Within PET-OMAD-S (machine-learned potential), MnP-type palladium monosilicide is found to have an E_form of -0.6 eV/atom. In the lab, it shows a formation enthalpy of -54 kJ/mol.
Ga₃LuO₆ (space group No. 146) was studied in SevenNet-l3i5 (machine-learned potential), where its E_form equals -2.3 eV/atom.
Within GGA-PBE, Li₃La (space group No. 221) is found to have an E_form of 0.3 eV/atom.
Within GGA-PBEsol, Sr2AlTaO6 (space group P4/mmm) is found to have an E_form of -3.1 eV/atom.
ZrTi₃O₈ (space group No. 3) was studied in MACE-MPA-0 (machine-learned potential), where its E_form equals -3.2 eV/atom.
Within r²SCAN, Sr2TiNbO6 (space group I4/m) is found to have an E_form of -3.3 eV/atom.
Pb₂CoZnO₄ (space group No. 123) was studied in rVV10, where its E_form equals -1.0 eV/atom.
ScYO₃ (space group No. 161) was studied in SevenNet-l3i5 (machine-learned potential), where its E_form equals -3.5 eV/atom.
TiPtSi (space group No. 62) was studied in MACE-MPA-0 (machine-learned potential), where its E_form equals -1.0 eV/atom.
Within GGA-PBE, 1T-Li₂MnO₂ (remark: doubtful: it includes the strain energy of another functional's geometry) is found to have an E_form of -1.6 eV/atom.
MgSnBi₂ (space group No. 160) was studied in r²SCAN, where its E_form equals 0.0 eV/atom.
Within r²SCAN, Co₃Pt₃Cu₂ (space group No. 160) (remark: doubtful: it includes the strain energy of another functional's geometry) is found to have an E_form of 0.0 eV/atom.
Within GGA-PBE, Hf8Ti2FeGe7 (space group P-31m) is found to have an E_form of -0.6 eV/atom.
Mg₃CuO₄ (space group No. 8) was studied in MACE-MPA-0 (machine-learned potential), where its E_form equals -2.2 eV/atom.
ScBa₂NbO₆ (space group No. 38) was studied in MACE-MPA-0 (machine-learned potential), where its E_form equals -3.2 eV/atom.
CdHgSeTe (space group P3m1) was studied in GGA-PBE (remark: doubtful: it includes the strain energy of another functional's geometry), where its E_form equals -0.3 eV/atom.
CoPt₂NiSi₄ (space group No. 6) was studied in LDA (remark: doubtful: it includes the strain energy of another functional's geometry), where its E_form equals -0.7 eV/atom.
Sc₄InN₅ (space group No. 12) was studied in GGA-PBEsol, where its E_form equals -1.6 eV/atom.
Within r²SCAN, NbMn₂ Laves phase (remark: doubtful: it includes the strain energy of another functional's geometry) is found to have an E_form of 0.2 eV/atom. When it is measured, the formation enthalpy is -45.04 kJ/mol, or -0.1556 eV/atom (C14 Laves, MgZn2-type, 298 K, drop isoperibolic calorimetry in Ni bath).
Within GGA-PBE, Nb₃Fe₈Ga (space group No. 156) is found to have an E_form of -0.1 eV/atom.
Within PBE+D3(BJ), W₂Ta₂S₃Se₅ (space group No. 156) is found to have an E_form of -0.8 eV/atom.
Within PET-MAD-S 1.6 (machine-learned potential), HfZr₂WI₁₂ (space group No. 166) is found to have an E_form of -0.6 eV/atom.
Within WC, diindium sulfide (space group No. 224) is found to have an E_form of 0.4 eV/atom.
YGa₂AlN₄ (space group No. 6) was studied in LDA (remark: doubtful: it includes the strain energy of another functional's geometry), where its E_form equals -1.1 eV/atom.